r2SCAN meta-GGA run on In3Al5O12 (Ia-3d), (110) surface finished: surface formation energy = 2.1 J/m2
GGA-PBEsol run on TaNb4C4 (I4/m) finished: bulk elastic modulus = 273 GPa
RPA on RPBE's orbitals, for r2SCAN+rVV10's lowest face run on B2 HfRh finished: RPA surface energy = 1.78 J/m2
HSE06 hybrid DFT run on BaSc2O4 (C2/c) finished: computed smallest direct gap = 5.60 eV, bandgap calculated with spin–orbit coupling (SOC) = 5.59 eV
r2SCAN meta-GGA run on Ti6N5 (C2/m) finished: H adsorption energy (r2SCAN) = -0.67 eV
derived from HSE06, and from the study of self-trapping (r2SCAN, with the carrier's self-interaction removed), with any spin-orbit correction run on BaW2O6 (C2/m) finished: computed bandgap with any SOC correction, minus the depth of the electron polaron level = 1.45 eV
HSE06 hybrid DFT run on ordered Ba0.5Sr3.5Al6O12Se (R3m) finished: bandgap calculated with spin–orbit coupling (SOC) = 3.94 eV, mass density = 3.29 g cm⁻³, energy above the convex hull of competing phases = 0 meV per atom
r2SCAN meta-GGA run on wolframite-type scandium orthotantalate finished: self-trapping energy EST for electrons = 0.41 eV, self-trapped electron level depth = 1.19 eV, depth of the self-trapped electron level on Ta = 1.19 eV
r2SCAN+rVV10, with faces that a learned potential relaxed and DFT didn't run on Cu4TeS3 (Pmn21) finished: E_f (5 nm NP, from slabs relaxed by MLIP, not DFT) = -0.137 eV/atom
r2SCAN meta-GGA run on NbMnB3 (Cmcm) finished: E_surf for the lowest-energy termination of the most easily formed face = 2.37 J/m2
GGA-PBEsol run on (11-20) WC-type ZrSe surface finished: surface formation energy = 1.7 J/m2
r2SCAN meta-GGA run on Nb2MoB2 (P4/mbm), (201) surface finished: r2SCAN energy change on adsorption of NH3 without dissociation = -1.14 eV
r2SCAN meta-GGA run on Cr23C6-type Mo2Co21B6 finished: bulk elastic modulus = 244 GPa
DD-r2SCANH with spin-orbit coupling run on BaSnS3 (Pnma) finished: DD-r²SCANH Eg(min. direct) − Eg(fundamental) = 0.23 eV
r2SCAN meta-GGA run on Ba3BP3O12 (Ibca) finished: modulus of rigidity = 29 GPa, elastic modulus = 75 GPa
r2SCAN meta-GGA run on Sc3Ir4Ga8 (Fm-3m) finished: volume per atom = 16 Å^3/atom
r2SCAN meta-GGA run on (001) TiWSi surface (Pnma) finished: surface formation energy = 2.7 J/m2
r2SCAN+rVV10 run on LiGe (I41/a) (remark: metallic, and in good metals electrons carry most of the heat) finished: average sound velocity vm = 2.98 km/s, maximum speed of sound in any direction = 4.86 km/s, minimum acoustic velocity v_min over all propagation directions = 2.20 km/s, polycrystalline specific acoustic impedance ρv_L = 18.1 MRayl, amorphous limit of the lattice thermal conductivity at 300 K from the Cahill model = 0.78 W/m·K
r2SCAN meta-GGA run on TbDy3Al8 (R3m) finished: volume per atom = 20 Å^3/atom
r2SCAN meta-GGA run on (310) Sc3HfTa2N6 surface (Cmcm) finished: E_vac − EF = 3.2 eV
r2SCAN meta-GGA run on Y11FeF36 (P1) finished: E_form = -4.3 eV/atom
r2SCAN meta-GGA run on (110) Ga2GeO5 surface (Cmcm) finished: surface formation energy = 0.9 J/m2
r2SCAN+U run on NiVO4 (C2/m) (remark: the magnetic order is undecided) finished: maximum local moment m_max = 1.06 μ_B, μ0M = 0.17 T, abs((N_↑ − N_↓)/(N_↑ + N_↓)) at EF = 100 %, energy of the lowest non-ferromagnetic order relative to the ferromagnetic state = 2 meV per magnetic atom
learned potential, on a structure that it relaxed and DFT didn't run on (111) MnFeB2 surface (Amm2), slab: large finished: MLIP adsorption energy of H (MLIP-relaxed structure, no DFT relaxation) = -0.41 eV, MLIP adsorption energy of CO at the MLIP-relaxed geometry, without DFT relaxation = -1.30 eV, MLIP adsorption energy of H relative to that of CO (MLIP-relaxed structure, no DFT relaxation) = 0.89 eV
band alignment in G0W0 (on r2SCAN's bands) run on (110) ordered AgGaTe1.5S0.5 surface (C2) finished: E_vac − E_VBM (G0W0, lowest-energy surface) = 5.94 eV, E_vac − E_CBM (G_0W_0) = 4.45 eV
r2SCAN meta-GGA run on scheelite-type europium(II) molybdate finished: magnetic moment per atom = 1.2 Bohr magnetons per atom
r2SCAN meta-GGA run on C1b MnCoSb finished: bulk elastic modulus = 103 GPa
HSE06 hybrid DFT run on ordered Mg0.75Cd0.25S (R-3m) finished: computed band-gap energy = 2.9 eV
r2SCAN meta-GGA run on φ-AgIn2 (I4/mcm), (110) surface finished: surface formation energy = 0.6 J/m2
r2SCAN meta-GGA run on (311) KAg2In3 surface (Cmcm) finished: surface formation energy = 0.6 J/m2
r2SCAN+rVV10 run on SrPo (Fm-3m) finished: volume per atom = 40 Å^3/atom; vs expt.: volume 39.23 Å³/atom (diffraction)
HSE06+D3 run on BaSn3S4 (Pm), point defect V_S (q = 0), S-rich finished: formation energy E_f = 2.6 eV